Calculated properties

crystal; space group; system; functional; remark; result; measured
AsAuO₂; R-3m; -; DFT-PBE; -; calculated E_g 0.33 eV; -
AlSb; P4/mmm; -; DFT-PBE; -; "mass per unit volume 5.031 g/cm3; average nearest-neighbor distance ⟨d_NN⟩ 2.871 Å; lattice parameter along the a axis 4.080 Å; c lattice constant 8.847 Å; average of the 6 shortest interatomic distances from the Al site 2.916 Å"; AlSb (cubic, F-43m): density 4.26 g/cm³ (298 K)
FeMg₃O₈Si₂; Pmc2₁; -; SCAN; -; maximum spin magnetic moment on a single atom 3.660 μ_B; -
Co₃Pd₂; R-3m; -; PET-OMat-S (machine-learned potential); without LO-TO splitting; top zone-centre optical mode 277 1/cm; -
Co4N; Pm-3m; no spin; DFT (r2SCAN); doubtful: it includes the strain energy of another functional's geometry; E − E(FM start) 510.4 meV per Co atom; -
Cd₃Te₄Zn; P-43m; -; DFT (LDA); -; lowest q = 0 optical phonon frequency ν_opt (minus sign if imaginary) 38.88 1/cm; -
MoS₄W; R3m; (0001)-plane biaxial strain: +3%, cell clamped out of plane; DFT (LDA); -; calculated E_g 0.34 eV; Mo0.5W0.5S2 (R3m): band gap 2.2 eV (nanostructure, 1 layer, 295 K, scanning tunnelling spectroscopy)
GeHfO₆SnZr; R3m; -; DFT-PBE; -; "mass per unit volume 6.260 g/cm3; average nearest-neighbor distance ⟨d_NN⟩ 2.041 Å; lattice parameter along the a axis 5.875 Å; c lattice constant 14.83 Å; average of the 3 shortest interatomic distances from the Ge site 2.015 Å"; -
NbO₄Y; Cmmm; -; DFT-PBE; -; m_e* 0.86 m0; -
ZnIn2O4; Pnma; +1.2% uniaxial strain along [100]; DFT-PBEsol; -; m_e* 0.22 m0; -
Se₂Sn; -; isolated sheet; DFT (r2SCAN); -; electron affinity 5.24 eV; -
hcp Mo; -; -; DFT-PBEsol; doubtful; ⟨v_F⟩ 5.138 10⁵ m/s; -
Al₂NiRu; P4/mmm; -; AM05; -; "electronic density of states near the Fermi level (within about 0.2 eV) 0.357 states/eV per atom; ⟨v_F⟩ 5.260 10⁵ m/s"; -
As₄Li₇Nb; C2/c; -; PET-OMat-S+D3(BJ) (machine-learned potential); -; formation energy from the elements -0.69 eV per atom; -
ScMn6Ge6; P6/mmm; +3% uniaxial strain along [1-100], other dimensions held; PET-OMat-S (machine-learned potential); -; "E(ε) − E(0) 9.658 meV per atom; uniaxial tensile stress (negative in compression) 6.998 GPa"; -
AlInN₂; P3m1; under uniaxial strain of -1.5% in the [0001] direction; PET-OMat-S (machine-learned potential); -; "E(ε) − E(0) 2.293 meV per atom; uniaxial tensile stress (negative in compression) -3.618 GPa"; -
CdSe₃Zn₂; P3m1; P3m1 ordered phase, 33% dissimilar pairs; DFT (r2SCAN); -; calculated E_g 1.33 eV; -
Ge₃MoSi₅W₃; Cm; under uniaxial strain of -1.6% in the [001] direction; DFT-PBE; -; calculated E_g 0.00 eV; -
CoFe₂Ni; P-6m2; -; PET-OMat-S (machine-learned potential); -; K_0 131 GPa; -
NbO₅Ta; P2₁/m; (001) plane strained biaxially by +2.4%; DFT-PBEsol; -; "longest Ta–neighbour distance in the first coordination sphere 2.119 Å; out-of-plane strain ε_⊥ for the (001) orientation -1.456 %"; -
HfSe₄Ti; Pmmn; at a pressure of 5 GPa; DFT-PBE; -; V/N 22.6 A^3/atom; -
C₈Si₇Sn; P3m1; under uniaxial strain of -3% in the [0001] direction; r2SCAN+D3(BJ); -; "E(ε) − E(0) 17.15 meV per atom; uniaxial tensile stress (negative in compression) -16.94 GPa"; -
MgO₂Zn; P3m1; under uniaxial strain of -1.5% in the [0001] direction; vdW-DF-C09; -; "E(ε) − E(0) 0.555 meV per atom; uniaxial tensile stress (negative in compression) -0.968 GPa"; -
Ti3CN2; P-3m1; +1.6% biaxial strain in the (0001) plane; DFT-PBE; -; V/N 10.0 A^3/atom; -
HfTa2Nb2N5; I4mm; +1.5% biaxial strain in the (001) plane, other dimensions held; DFT (r2SCAN); doubtful; electronic density of states near the Fermi level (within about 0.2 eV) 0.358 states/eV per atom; -
NiScSi₃; Cmmm; -; DFT-PBE; -; magnetic moment per atom 0.00 μB/atom; -
HfTi5C3N3; Cm; +2.4% biaxial strain in the (100) plane; DFT (r2SCAN); -; calculated E_g 0.00 eV; -
2H delafossite CuGaO₂; -; -; DFT (LDA); -; calculated E_g^dir 1.659 eV; CuGaO2 (Pna21): optical gap 1.47 eV (at an unstated temperature, by diffuse reflectance, on a powder)
rutile O₂Ti; P4₂/mnm; -; DFT-PBE; -; V/N 10.7 A^3/atom; volume 10.39 Å³/atom (300 K, diffraction)
Cr₃FeSi₄; R3; (0001) plane strained biaxially by +3.6%; MACE-MPA-0 (machine-learned potential); -; "E(ε) − E(0) 33.11 meV per atom; mean in-plane normal stress in the tension-positive convention 11.47 GPa"; -
fluorite-type CoSi2; Fm-3m; -; MACE-MPA-0 (machine-learned potential); -; formation energy from the elements -0.49 eV per atom; formation enthalpy -24.6 kcal/mol, or -0.356 eV/atom (298 K)
EuPbS2; R-3m; -1.5% biaxial strain in the (0001) plane; DFT (r2SCAN); -; maximum spin magnetic moment on a single atom 6.529 μ_B; -